Crystal  Symmetry  Functional  Remark  V/N [A^3/atom]  expt.
Tl2Hg3Se4  C2/c, No. 15  r²SCAN+D4  -  28  volume 27.26 Å³/atom (293 K, diffraction)
huebnerite manganese(II) tungstate  -  vdW-DF2  -  12  volume 11.58 Å³/atom (diffraction)
mercury(I) fluoride  I4/mmm, No. 139  RPBE  -  25  volume 18.25 Å³/atom (diffraction)
CsCl-type nickel titanium  -  r2SCAN  -  13  TiNi (P21/m): volume 13.70 Å³/atom (diffraction)
KCu3S2  C2/m, No. 12  MS2  -  17  volume 18.23 Å³/atom (diffraction)
LuAu2  I4/mmm, No. 139  revPBE  -  21  -
C14 LaOs2  -  revPBE  -  20  LaOs2 (Fd-3m): volume 19.29 Å³/atom (diffraction)
MnGeP2  I-42d  revPBE+D3  D3 may have made this false  19  -
C16 Zr2Ni  -  revPBE+D3  -  17  volume 18.47 Å³/atom (diffraction)
akimotoite (MgSiO3)  R-3  revPBE  -  9  volume 8.75 Å³/atom (diffraction)
K3Ta2AsSe11  Cc, No. 9  revTPSS  -  29  volume 27.78 Å³/atom (diffraction)
CsYCdSe3  Cmcm, No. 63  vdW-DF3-opt2  -  31  volume 30.91 Å³/atom (153 K, diffraction)
CeRu4P12  Im-3  r²SCAN0  -  15  -
tetragonal erbium orthophosphate  -  HSE06+D3  -  11  volume 11.73 Å³/atom (diffraction)
delafossite CoPdO2  R-3m  r²SCAN+rVV10  -  10  -
tetragonal zircon BVO  I4_1/amd, No. 141  HSEsol  -  14  volume 14.63 Å³/atom (diffraction)